First-principles data

compound  symmetry  experimental value  functional  atomic volume [A^3/atom]
trigonal ScNaF₄  P3  ScNaF4 (P31): volume 12.50 Å³/atom (293 K, diffraction)  PBEsol  10.6